fluorite F2Mg (Fm-3m, no. 225) was studied in DFT (PBE), where its low-frequency dielectric constant equals 11.5. When F2Mg (phase not stated) is measured, the static permittivity is 5.5 (radar frequency).

Within DFT (PBEsol), KNaAl2Te4 (I422) (+3% uniaxial strain along [001]) is found to have a strain energy per atom of 5.347 meV atom⁻¹ and a uniaxial tensile stress (negative in compression) of 1.930 GPa.

LiMn4O8 (R-3m, no. 166) was studied in DFT (PBEsol), where its atomic volume equals 10.5 Å³/atom. In the lab, LiMn4O8 (P213) shows a volume of 10.42 Å³/atom (293 K, diffraction).

Within DFT (PBEsol), AlB3N2P2 (R3m, no. 160) (at p = 6 GPa) is found to have a relative volume variation of -2.826 %.

Cs4CuMnF8 (I4/mcm) was studied in PBE+U, where its maximum atom-resolved spin moment equals 4.680 μ_B.

A sheet of SnPt3S2Se6 was studied in RPBE, where its conduction band minimum below the vacuum level equals 4.33 eV.

Within PBE+U, F11KMnZr2 (P-1, no. 2) is found to have a magnetization M of 0.33 μ_B/atom.

Within DFT (PBEsol), Al3As2Sb (Imm2) (-1% biaxial strain in the (001) plane) (remark: doubtful) is found to have an ε∞ (isotropic average) of 10.53.